{"formula": "LiCrGe2O6", "sg": "C2/c", "case": "(010) surface, 8.5 Å film", "xc": "BEEF-vdW", "ionisation energy [eV]": 5.30}
{"formula": "Ruddlesden–Popper Ti2Sr3O7", "sg": "I4/mmm", "case": "substitutional Ag on the Ti site (AgTi), 25% Ag substitution", "xc": "DD-PBE0", "remark": "doubtful: a missing or small moment may come from starting with too little spin, or none", "calculated max. energy gap near EF [eV]": 1.160, "calculated gap between the highest occupied and lowest unoccupied levels [eV]": 0.000, "total magnetization of the cell [μB]": 0.000, "maximum local spin moment [μB]": 0.001, "lab value": "undoped Ti2Sr3O7 (layered perovskite, I4/mmm): band gap 3.2 eV"}
{"formula": "Ag2AsS3", "sg": "Imm2", "case": "(010) slab, 11.4 Å thick film", "xc": "DFT-HSE06", "remark": "doubtful: it includes the strain energy of another functional's geometry", "specific surface energy [J/m2]": 0.18}
{"formula": "Al6Ge5", "sg": "R-3c", "xc": "DFT-HSE06", "calculated max. energy gap near EF [eV]": 0.973, "calculated gap between the highest occupied and lowest unoccupied levels [eV]": 0.973}
{"formula": "MgZn2O3", "sg": "P3m1", "case": "Ga substituting for Zn (site 4 of 4), 1 in 16", "xc": "DFT-r2SCAN", "remark": "doubtful", "ΔE_sub [eV]": 0.10}
{"formula": "NiPdGe", "sg": "P4/nmm", "case": "substitutional Ga on the Ni site (GaNi), 12.5% Ga substitution", "xc": "DFT-PBEsol", "average DOS within approximately ±0.4 eV of the Fermi level [states/eV per atom]": 0.417}
{"formula": "NiPdFe2", "sg": "I4/mmm", "case": "(100) slab, 3.6 Å thick film", "xc": "DFT-PBEsol", "specific surface energy [J/m2]": 2.30}
{"formula": "HfNb2Sn", "sg": "P21/m", "xc": "r²SCAN+D3(BJ)+SOC", "average DOS within approximately ±0.2 eV of the Fermi level [states/eV per atom]": 0.792}
{"formula": "ordered Cd0.8Zn0.2S0.8Se0.2", "sg": "R3m", "xc": "DFT-r2SCAN", "effective mass of electrons [m_e]": 0.15}
{"formula": "Cd4SSe3", "sg": "C2/m", "case": "(010) surface, 3.9 Å film", "xc": "DFT-r2SCAN", "electron affinity χ [eV]": 4.16}
{"formula": "ordered Mg0.5Cd0.25Hg0.25Te", "sg": "Amm2", "case": "neutral Mg vacancy (VMg), simulation box of 32 atoms", "xc": "DFT-r2SCAN", "average outward movement of the atoms coordinating the defect site [angstrom]": -0.186, "greatest distance moved by any host atom [angstrom]": 0.265}
{"formula": "RuY7O12", "sg": "P1", "case": "two solute atoms near each other", "xc": "DFT-HSE06", "remark": "doubtful: it includes the strain energy of another functional's geometry", "pair association energy (negative favors association) [eV]": 0.118}
{"formula": "CuPt5", "sg": "Cmmm", "xc": "PET-OMat-S (machine-learned potential)", "remark": "without LO-TO splitting", "maximum zone-center phonon frequency (no LO-TO splitting) [cm-1]": 190}
{"formula": "BaZrO3", "sg": "R-3c", "xc": "DFT-HSE06", "average volume per atom [A^3/atom]": 14.7, "lab value": "BaZrO3 (Pm-3m): volume 14.73 Å³/atom (diffraction)"}
{"formula": "Ir2ZrSi", "sg": "Cmcm", "xc": "r²SCAN+SOC", "average volume per atom [A^3/atom]": 15.5}
{"formula": "IrSrO4", "sg": "C2/c", "xc": "DFT-r2SCAN", "average DOS within approximately ±0.4 eV of the Fermi level [states/eV per atom]": 0.717}